Calculated properties

formula, symmetry, case, functional, remark, result, experimental value
HgVF6, P42/mcm, -, PBE+U, -, largest spin moment on one atom 0.990 μB, -
AgThCuS3, Cmcm, -, r²SCAN, without LO-TO splitting, top optical phonon 302 cm-1, -
gallium monosulfide (GaS), -, "atomically thin sheet, +1.6% in-plane uniaxial strain perpendicular to the shortest lattice vector, other dimensions fixed", HSE06@PBE, -, electron affinity 3.62 eV, -
AlB2As3, P-6m2, at 2 GPa, LDA, -, density of states within about 0.4 eV of the Fermi level 0.255 states/eV per atom, -
HfZr3S8, P-43m, -, LDA, -, energy of formation -1.64 eV/atom, -
dinickel germanide (Ni2Ge), P63/mmc, 6 GPa, PBEsol, -, volume 11.1 Å³/atom, -
HfZrCN, R3m, -, SevenNet-0 (machine-learned potential), -, energy relative to the P2/m (form 1) structure -4.710 meV/atom, -
rock-salt InN, Fm-3m, -, PBEsol, -, density 8.562 g/cm³; mean distance to the nearest neighbour 2.320 Å; lattice constant a 4.641 Å; mean distance from the N site to its 6 nearest neighbours 2.320 Å, InN (P63mc): density = 6.81 g/cm³ (298 K)
WMoTe4, P-6m2, ε_biax = +3% in the (0001) plane, PBE0@PBE, -, computed band gap 1.55 eV, -
dilead trioxide (Pb2O3), P21/c, +2.4% [100] uniaxial strain, HSEsol, -, computed smallest direct gap 2.100 eV, -
WMoS4, P-6m2, -, rSCAN, -, computed band gap 0.99 eV, "WMoS4 (alloy, P63/mmc): band gap = 1.4 eV (photoluminescence at ambient conditions)"
Mg2TiSiO6, Cm, -, HSE03, -, computed smallest direct gap 5.185 eV, -
Co4InTl, P-6m2, 2 GPa, r²SCAN, -, computed band gap 0.00 eV, -
InGa7Te3Se5, P3m1, +3.38% shear strain between [11-20] and [0001], PBE+D3(BJ), doubtful: the gap is so narrow that the bands may be inverted, mean electron mass 0.07 m_e, -
scandium orthoaluminate (ScAlO3), P4/mbm, -, PBE, -, volume 9.6 Å³/atom, "ScAlO3 (Pnma): volume = 9.30 Å³/atom (283 K, diffraction)"
Ir5Sn7, I4mm, "+3% [001] uniaxial strain, lateral dimensions fixed", PBE, doubtful, density of states within about 0.4 eV of the Fermi level 0.383 states/eV per atom, -
Pt2Pd3Ge2Si3, P3m1, 5 GPa, r²SCAN, -, density of states within about 0.2 eV of the Fermi level 0.381 states/eV per atom, -
2H-tungsten telluride, -, -, rVV10, -, lowest optical phonon at the zone centre (negative if imaginary) 21.28 cm⁻¹, -
Cu3Au-type Ni3Pt, -, -, r²SCAN, -, volume 11.9 Å³/atom, -
SnGe2SiO8, Pmmn, -, LDA, doubtful: it includes the strain energy of another functional's geometry, energy of formation -2.28 eV/atom, -
PbSnAs2, R3m, -, PBE+D3(BJ), -, energy of formation 0.09 eV/atom, -
NiSn, Pm-3m, -, PBEsol, -, volume 15.7 Å³/atom, NiSn (P63/mmc): volume = 18.18 Å³/atom (diffraction)
Ba3Si6N2O12, P-3, -1% uniaxial strain along [1-100], r²SCAN, -, "energy relative to the unstrained cell 0.692 meV/atom; uniaxial stress, positive in tension -1.405 GPa", -
SnSiO4, P2, "biaxially strained by +2% in the (001) plane, cell otherwise fixed", PBEsol, -, "energy relative to the unstrained cell 1.206 meV/atom; mean in-plane stress, positive in tension 1.002 GPa", -